Calculated properties

Co3Ir4Sb in P4/mmm
functional: r2SCAN
bulk modulus: 244 GPa

Pt4Ge in P-1
functional: r2SCAN
average volume per atom: 15.4 Å3/atom

(111)-oriented MoMn surface in Cmme
functional: r2SCAN
specific surface energy: 2.40 J m⁻²

Na5SnP3 in P21/c
functional: HSE06
heat of formation: -0.43 eV per atom

Mg5Nb3O12 in R3c, double counting: following, bands: r2scan, kelvin: 600
functional: r2SCAN+DMFT at 600 K, paramagnetic
DMFT bandgap Eg in the PM phase: 0.0 eV
DMFT quasiparticle mass enhancement m*/mb: 1.35
γ per formula unit (DMFT): 29.9 mJ/(mol K²)
largest long-lived local moment along one axis in paramagnetic DMFT: 0.28 μB
maximum instantaneous local moment along a single axis (DMFT): 1.38 μB

(10-10)-oriented In13P11S3 surface in P3
functional: r2SCAN+rVV10
specific surface energy: 0.74 J m⁻²

Co2TiS4 in P-3m1
functional: r2SCAN
average volume per atom: 18.5 Å3/atom

BaPd2Si2 in C2/c, no spin
functional: r2SCAN
shear modulus μ: 34.5 GPa
Young's modulus E: 92.2 GPa

FeIrAl in C2/m
functional: r2SCAN+rVV10
average volume per atom: 13.1 Å3/atom

cryolite-type Na3FeF6
functional: r2SCAN
bulk modulus: 53 GPa

V2O5 in P21/m
functional: r2SCAN+U+rVV10
shear modulus μ: 24 GPa
Young's modulus E: 61 GPa

KTlHfTiTe4 in P2/m, double counting: fixed, bands: r2scan, kelvin: 600
functional: r2SCAN+DMFT at 600 K with a fixed double counting, paramagnetic
DMFT bandgap Eg in the PM phase: 0.0 eV
largest long-lived local moment along one axis in paramagnetic DMFT: 1.87 μB
maximum instantaneous local moment along a single axis (DMFT): 2.12 μB

CoMnSe3 in Pca21
functional: a learned potential, on a structure that the potential relaxed and DFT didn't
equilibrium volume V0 from ML force field relaxation only (no DFT relaxation): 18.50 Å3/atom
E_f (MLIP energy and geometry, not DFT-relaxed): -0.581 eV per atom
ML-potential decomposition energy (negative if stable, structure relaxed by the potential and not by DFT): 46 meV per atom

Sr3AlWN5 in P1
functional: r2SCAN
net spin moment: 0.00 μB per atom

KNaMoO2F4 in P4/nmm, (111) surface
functional: r2SCAN+rVV10
specific surface energy: 0.17 J m⁻²

AgSbS2 in R-3m
functional: r2SCAN
average volume per atom: 21.3 Å3/atom
measured: AgSbS2 (C2/c): volume = 23.17 Å³/atom (diffraction)

YNbF6 in P42/mcm
functional: r2SCAN
remark: the magnetic order is undecided
maximum local magnetic moment: 1.02 μB
μ_0M_s: 0.00 T
energy of the lowest non-ferromagnetic order relative to the ferromagnetic state: 0.0 meV per magnetic atom

Ag3Ga2P3 in C2/m
functional: r2SCAN+rVV10
net spin moment: 0.00 μB per atom

Sn3As2 in R-3m, spin polarisation off
functional: r2SCAN+rVV10
average volume per atom: 25.9 Å3/atom

MnFe4N5 in I-4
functional: r2SCAN
average volume per atom: 10.9 Å3/atom

Mn5FeCo4 in P4/mmm
functional: r2SCAN
remark: the magnetic order is undecided
net spin moment: 1.82 μB per atom

zinc-blende MgSe in F-43m
functional: r2SCAN
bulk modulus: 50 GPa
measured: MgSe (Fm-3m): bulk modulus = 62.8 GPa (powder, energy-dispersive X-ray diffraction under pressure)

RbLiS in P4/nmm
functional: r2SCAN
net spin moment: 0.00 μB per atom

YNi3Al4O12 in Im-3, double counting: following, bands: r2scan, kelvin: 600
functional: r2SCAN+DMFT at 600 K
proportion of states on the magnetic ions at that gap's poorer edge: 27 %